DFT results

CoGe (cobalt monogermanide) [Pm-3m] / r2SCAN / electronic DOS in a window of about ±0.2 eV centered on the Fermi energy 0.257 states/eV per atom / mean magnitude of the group velocity on the Fermi surface 7.661 10⁵ m/s / electron spin polarization in an energy window around E_F 30.80 % / largest single-site spin moment (m_max) 0.979 μ_B
ferroelectric orthorhombic zirconia / PBEsol / energy difference ΔE with respect to the P21/c phase 17.37 meV per atom
open-framework Si (Si24) [Cmcm] / LDA / V/N 21.1 Å³/atom; vs lab value: Si (Fd-3m): volume 20.02 Å³/atom (diffraction)
NiSi2 [Fm-3m], -2.4% biaxial strain in the (110) plane, other dimensions held / PBEsol / electronic DOS in a window of about ±0.2 eV centered on the Fermi energy 0.288 states/eV per atom / mean magnitude of the group velocity on the Fermi surface 6.236 10⁵ m/s / elastic strain energy 17.87 meV per atom / average in-plane stress (σ_xx + σ_yy)/2 (tensile > 0) -9.792 GPa
Ag2PdO2 [Immm], +3.6% biaxial strain in the (001) plane / r2SCAN / elastic strain energy 18.91 meV per atom / average in-plane stress (σ_xx + σ_yy)/2 (tensile > 0) 6.111 GPa
Cs2CdSeSO6 [R3m], P = 1.5 GPa / r2SCAN / calculated direct gap E_g,dir 4.183 eV
Fe2Pt2PdNi [Cm] / PET-OMat-S (machine-learned potential) / formation energy from the elements -0.17 eV per atom
SiAs2O7 [P63/m] / PBE / mean electronic dielectric constant ε_∞ 3.218 / directionally averaged long-wavelength refractive index 1.794 / signed birefringence (n_ε − n_ω) -0.001
Pb6SeTe5 [C2/m], ε_biax = -1.2% in the (100) plane / GFN1-xTB (tight binding) / elastic strain energy 1.969 meV per atom / average in-plane stress (σ_xx + σ_yy)/2 (tensile > 0) -0.889 GPa
monoclinic hafnium oxide [P21/c], +3% uniaxial deformation along [010] / PBE / distance from O to its farthest first-shell neighbor 2.285 Å / average transverse strain -1.146 %
HgHF [F-43m] / GW (G0W0@PBE) / calculated bandgap 1.20 eV
zincblende boron phosphide, -1.5% uniaxial deformation along [111] / GFN1-xTB (tight binding) / softest optical mode frequency at q = 0 (negative if unstable) 787.1 1/cm
W2Ti2C3Si [P-3m1] / PET-OMAD-S (machine-learned potential) / V/N 11.3 Å³/atom
CdTiP2 [R3m] / PET-OMAD-S (machine-learned potential) / K_0 42 GPa
B2 HfCo, lattice parameters set to HfRu values / SCAN / electronic DOS in a window of about ±0.2 eV centered on the Fermi energy 0.373 states/eV per atom / mean magnitude of the group velocity on the Fermi surface 5.848 10⁵ m/s / electron spin polarization in an energy window around E_F 46.60 % / largest single-site spin moment (m_max) 1.456 μ_B
Ru11Mo [Pmm2] / PBE / a 2.730 Å / b-axis length 12.94 Å / lattice parameter c 4.729 Å / calculated density 12.01 g/cm³ / average nearest-neighbor distance ⟨d_NN⟩ 2.658 Å / shortest Ru nearest-neighbour distance 2.643 Å
rocksalt titanium nitride [Fm-3m], ε_biax = +1% in the (110) plane / GFN1-xTB (tight binding) / V/N 9.3 Å³/atom; vs lab value: unstrained TiN (Fm-3m): volume 9.49 Å³/atom (diffraction)
ZrSiCSn [Pmm2] / PBE / formation energy from the elements 0.32 eV per atom
L12 Au3Ni / rSCAN / mean magnitude of the group velocity on the Fermi surface 5.107 10⁵ m/s
Mg6ZnS7 [R-3m], ε_biax = -2.25% in the (0001) plane / PBE / V/N 17.1 Å³/atom
Al6As5Sb [P3m1], ε_biax = +0.5% in the (0001) plane / HSE06@PBE / calculated bandgap 1.28 eV
CeHf3Si4 [Pm], +1% uniaxial deformation along [100] / PBEsol / V/N 18.1 Å³/atom
Ga2Al4NAs5 [P3m1] / GFN1-xTB (tight binding) (remark: doubtful: the cell is unstable against strain in DFT) / VRH shear modulus G 26.83 GPa / aggregate Young's modulus Y (VRH) 71.06 GPa / elastic modulus C11 106.3 GPa / elastic modulus C12 54.85 GPa / elastic modulus C13 38.51 GPa / elastic modulus C33 130.3 GPa
Pb2SnHfO6 [R3m], -1.5% uniaxial deformation along [11-20] / PET-MAD-S 1.6 (machine-learned potential) / elastic strain energy 2.039 meV per atom / applied uniaxial stress (σ > 0 for tension) -3.061 GPa